First-principles data

compound & symmetry & system & method & remark & result & experiment \\
\hline
Sr2Ni2O5 & Pbam & - & r2SCAN & - & net spin moment 0.24 μ_B/atom & - \\
trigonal Sc1 Se2 Ta1 Te2 & No. 156 & - & PBE+D3(BJ) & - & electronic density of states near the Fermi level (within about 0.2 eV) 0.653 states/eV per atom & - \\
CuAu-I-type GaSb$_{0.5}$As$_{0.5}$ & - & (100)-plane biaxial strain: +1.5% & r2SCAN & - & volume per atom 26.3 Å³/atom & - \\
chalcopyrite BeSiN$_2$ & I$\bar{4}$2d & uniaxially strained by +1.6% along [001] & HSE06@PBE & - & computed E$_g$ 4.88 eV & - \\
WMo3Se3Te5 & P3m1 & - & r2SCAN+rVV10 & - & reciprocal of the direction-averaged inverse hole effective mass 0.999 mₑ & - \\
Ag$_3$Sb (silver antimonide) & Pmmn & - & PET-OMAD-S (machine-learned potential) & - & ΔE$_f$ 0.02 eV/atom & formation enthalpy = -0.5199 kJ/mol (powder) \\
NaCrMoS$_4$ (sodium chromium molybdenum sulfide) & P2/m & - & PBEsol & doubtful & electronic density of states near the Fermi level (within about 0.2 eV) 0.321 states/eV per atom; spin polarization P close to the Fermi level -37.58 %; maximum atom-resolved spin moment 2.426 Bohr magnetons & - \\
Al5InSb6 & P31m & - & LDA & without LO-TO splitting & top zone-centre optical mode 319 1/cm & - \\
ZrPtS4 & - & sheet, -2% uniaxial strain in its plane, at right angles to a shortest lattice vector & PBE & - & ionization energy 5.96 eV & - \\
Rb5AgSe3 & P-62m & - & PBE & - & ΔE$_f$ -0.84 eV/atom & - \\
In2SiGeO7 & Cm & +0.8% uniaxial strain along [001] & PBEsol & - & computed direct band gap 2.466 eV & - \\
ZnGa$_2$S$_4$ (zinc gallium sulfide) & R$\bar{3}$m & - & PBE+D3(BJ) & - & ΔE relative to I$\bar{4}$ 79.91 meV per atom & - \\